BaPdF<sub>6</sub> [Fm-3m, cubic]; GW (G0W0@r²SCAN); calculated direct band gap: 6.478 eV
Ga2Se3 [I41md], +1.2% biaxial strain in the (001) plane; HSE06; calculated direct band gap: 2.746 eV; vs measured: unstrained Ga2Se3 (α, sphalerite, F-43m): smallest direct gap 2.1 eV
B-V2O5 [C2/c]; evGW0@PBEsol; calculated direct band gap: 3.338 eV; vs measured: V2O5 (Pmmn): smallest direct gap 2.3 eV (powder, diffuse reflectance)
Pb<sub>2</sub>SnCdSe<sub>4</sub> [Pm, monoclinic]; rMGGAC; calculated direct band gap: 1.905 eV
In<sub>2</sub>AlP<sub>2</sub>As [I-4m2, tetragonal]; HSE06; calculated direct band gap: 1.727 eV
Cs<sub>4</sub>RbCuO<sub>2</sub>Te [P4/mmm, tetragonal], under +2.25% shear between [110] and [001]; GW (G0W0@r²SCAN); calculated direct band gap: 1.725 eV
ZnAl<sub>2</sub>SiP<sub>4</sub> [I-42m, tetragonal], cell parameters taken from ZnGa<sub>2</sub>SiP<sub>4</sub>; B3LYP+SOC; calculated direct band gap: 2.869 eV
Ca<sub>2</sub>Cd<sub>3</sub>Se<sub>4</sub>Te [Cm, monoclinic]; HSE06; calculated direct band gap: 1.945 eV
MgSc<sub>2</sub>ZrN<sub>4</sub> [I-42m, tetragonal]; PBE0; calculated direct band gap: 4.277 eV; G<sub>VRH</sub>: 51.19 GPa; polycrystalline Young's modulus (Hill): 137.1 GPa; second-order elastic constant C<sub>11</sub>: 174.3 GPa; second-order elastic constant C<sub>12</sub>: 123.5 GPa; second-order elastic constant C<sub>13</sub>: 125.0 GPa
RbSrH2F [P4/mmm], on the lattice of RbCaH2F; CAM-B3LYP; calculated direct band gap: 6.571 eV
CaBO<sub>3</sub> [P1, triclinic]; HSE06; calculated direct band gap: 6.561 eV
Zn<sub>4</sub>InGaO<sub>7</sub> [P6<sub>3</sub>/mmc, hexagonal]; HSE06; calculated direct band gap: 2.794 eV